Sr<sub>2</sub>RaS<sub>3</sub> (space group P-3m1) | r2SCAN | formation energy from the elements -2.40 eV/atom
NbS<sub>2</sub>H (space group R3m) | rev-vdW-DF2 | formation energy from the elements -0.99 eV/atom
AuLiC<sub>2</sub> (space group P-6m2) | LDA (remark: doubtful: it includes the strain energy of another functional's geometry) | formation energy from the elements 0.50 eV/atom
Mn3N2 (space group R-3c) | PET-OMat-S (machine-learned potential) | formation energy from the elements -0.33 eV/atom [experiment: Mn3N2 (I4/mmm): formation enthalpy = -194 kJ/mol (give or take 0.016, for the composition Mn₃N₁.₉₅, by oxide melt solution calorimetry)]
Zn<sub>2</sub>BeSeTe<sub>2</sub> (space group P3m1) | PBEsol | formation energy from the elements -0.46 eV/atom
Hf2Nb2CN2 (space group Imm2) | PBEsol | formation energy from the elements -1.18 eV/atom
NbHf<sub>2</sub>Ge<sub>2</sub> (space group P4/mbm) | mBEEF | formation energy from the elements -0.72 eV/atom
Co5Ga (space group C2/m) | AM05 (remark: doubtful: it includes the strain energy of another functional's geometry) | formation energy from the elements -0.06 eV/atom
Ta3ReSe8 (space group Imm2) | rVV10 | formation energy from the elements -0.64 eV/atom
Ti<sub>4</sub>N<sub>3</sub> (space group I4/mmm) | PET-OMAD-S (machine-learned potential) | formation energy from the elements -1.79 eV/atom
CuNi<sub>3</sub>Y<sub>2</sub> (space group P6<sub>3</sub>/mmc) | PBEsol | formation energy from the elements -0.37 eV/atom
RhMn<sub>5</sub> (space group P-62m) | PBEsol | formation energy from the elements -0.05 eV/atom
NbTaPtS<sub>4</sub>Se<sub>2</sub> (space group Cm) | r²SCAN+D3(BJ) | formation energy from the elements -0.98 eV/atom
LaCoIrGe2 (space group I-4m2) | PET-OMat-S (machine-learned potential) | formation energy from the elements -0.68 eV/atom
ScRh3 (space group Pm-3m) | PET-OMAD-S (machine-learned potential) | formation energy from the elements -0.60 eV/atom [experiment: formation enthalpy = -206.8 kJ/mol (powder, direct synthesis calorimetry)]
MnNaKH<sub>6</sub> (space group F-43m) | SevenNet-0 (machine-learned potential) | formation energy from the elements -0.10 eV/atom